crystal, space group, system, functional, remark, electron affinity (EA) [eV], experiment
ZnF2, -, "(001) film, about 8 Å thick, with Mg for the outermost Zn", DFT-PBEsol, -, 2.96, -
ordered In0.4Al0.6As(100) surface, I-4m2, 8.3 Å thick layer, DFT-PBE, -, 3.96, -
CuAlH4(100) surface, Cmmm, 5.9 Å thick layer, PBE+D3(BJ), -, 4.10, -
Mg2CdZnO4(11-20) surface, P3m1, 6.6 Å thick layer, DFT-HSE06, -, 3.51, -
HfO2, P42/nmc, "(100) surface, 3.6 Å film", PW91, -, 2.22, HfO2 (phase not stated): electron affinity 2.7 eV
wurtzite InSb(11-20) surface, -, 9.2 Å thick layer, DFT-PBEsol, -, 3.79, InSb (F-43m): electron affinity 4.59 eV
CdHgBr4, C2/m, "sheet, 2 layers", r2SCAN+rVV10, -, 4.90, -
InSbTe3, R3m, "two-dimensional crystal, 1L nanosheet", optB88-vdW, doubtful, 3.80, -
BN, P-6m2, "two-dimensional crystal, N = 2 layers", HSE06@PBE, doubtful, 0.96, "BN (cubic, F-43m): electron affinity -0.3 eV"
ordered In0.5Ga0.5Se, -, two-dimensional crystal, DFT-HSE06, doubtful, 4.00, -
orthorhombic CaCl2(010) surface, Pnnm, 16.0 Å thick layer, DFT-PBEsol, -, 2.60, -
alpha-MoO3, Pnma, "sheet, 1 layer", DFT-r2SCAN, -, 6.90, MoO3 (Pnma): electron affinity 6.4 eV
ordered AlSe0.5S0.5, P63mc, "two-dimensional crystal, 1L nanosheet", DFT (LDA), -, 4.08, -
GeSc2Te4, I-4m2, "(100) surface, 8.7 Å film", DFT-PBEsol, -, 4.24, -
low quartz (SiO2), -, "(0001) slab, 9.1 Å thick layer", HSE06@PBE, -, 4.10, "SiO2 (amorphous): electron affinity 0.9 eV (300 K, approximate)"
WSSe, P3m1, "two-dimensional crystal, N = 2 layers", HSE06@PBE, doubtful, 4.36, -
Ca2NBr, R-3m, "(11-20) surface, 5.5 Å film", HSE06@PBE, -, 2.05, -
In2GaNAs2(100) surface, Imm2, 3.9 Å thick layer, WC, -, 3.80, -
TiSiO4(010) surface, Cmmm, 15.7 Å thick layer, PBEsol+U, -, 6.14, -
SnGeSe2S2, -, two-dimensional crystal, LAK, -, 5.44, -
rock-salt CsCl, Fm-3m, "(110) surface, 7.3 Å film", DFT-HSE06, -, 1.18, -
Pb4CdSTe4(11-20) surface, R3m, 4.4 Å thick layer, DFT (LDA), -, 4.02, -
WAsBr, -, "phosphorus at the arsenic position in a sheet, biaxial ε∥ = +2%, doping level 1 in 12", DFT-HSE06, doubtful, 4.85, -
beta-Ge3N4, P63/m, "(0001) surface, 4.7 Å film", HSE06@PBE, -, 5.68, -